Simulation summary

Task: estimate the DFT-PBE result for D03 Mg<sub>3</sub>La.
Answer: volume 26 A^3/atom
In experiments on Mg3La (Fm-3m), the volume is 26.29 Å³/atom (diffraction).

Q: What does DFT-PBEsol give for A15 AlMo<sub>3</sub> in Pm-3n (under 12 GPa)?
A: The volume is 14 A^3/atom.

Q: What does DFT-PBEsol give for Pd in Fm-3m (+3.38% shear strain between [110] and [001])?
A: The computed band-gap energy is 0.0 eV.
When unstrained Pd (Fm-3m) is measured, the band gap is 0 eV (a metal, no gap).

Q: What does GW (G0W0 from PBE) give for ordered Ga<sub>0.25</sub>Al<sub>0.75</sub>As in P-4m2?
A: The computed direct band gap is 1.891 eV.
In experiments on Ga0.25Al0.75As (alloy, F-43m), the smallest direct gap is 2.42 eV (300 K, Schottky barrier photoresponse).

Q: What does DFT-PBEsol give for CrB-type CaSi in Cmcm (at 6 GPa)?
A: The volume is 21 A^3/atom.
Measurements on CaSi (Cmcm) at ambient pressure find a volume of 24.22 Å³/atom (diffraction).

Task: estimate the DFT-PBEsol result for dolomite MgCaC<sub>2</sub>O<sub>6</sub> ((0001)-plane biaxial strain: -2%).
Answer: strain perpendicular to the (0001) plane 2.324 %

Q: What does DFT-PBEsol give for ZnO ((0001)-plane biaxial strain: +0.8%)?
A: The strain perpendicular to the (0001) plane is -0.818 %.

Q: What does PBE+D3(BJ) give for Zn<sub>3</sub>CaO<sub>4</sub> in P-43m?
A: The volume is 13 A^3/atom.

Q: What does DFT-PBEsol give for TiAl in P-3m1 (2 + 2 superlattice)?
A: The ρ is 3.781 g/cm^3, the average nearest-neighbor distance is 2.773 angstrom, the a is 2.924 angstrom, the c-axis lattice parameter is 8.877 angstrom, the mean bond length at the Ti site for 12-fold coordination is 2.855 angstrom and the mean bond length at the Al site for 12-fold coordination is 2.858 angstrom.
As measured, TiAl (γ, L1_0, P4/mmm) has a density of 3.837 g/cm³.

Task: estimate the DFT-r2SCAN result for HfAlCN in P3m1.
Answer: electron effective mass 0.35 m₀

Task: estimate the DFT-PBEsol result for KO<sub>3</sub>Br in R3m (under 4.5 GPa).
Answer: volume 14 A^3/atom
Experimentally, KO3Br (R3m) at ambient pressure has a volume of 16.95 Å³/atom (diffraction).

Task: estimate the DFT (LDA) result for NiLuSb in F-43m (lattice parameters set to TiNiSb values).
Answer: maximum atom-resolved spin moment 0.000 Bohr magnetons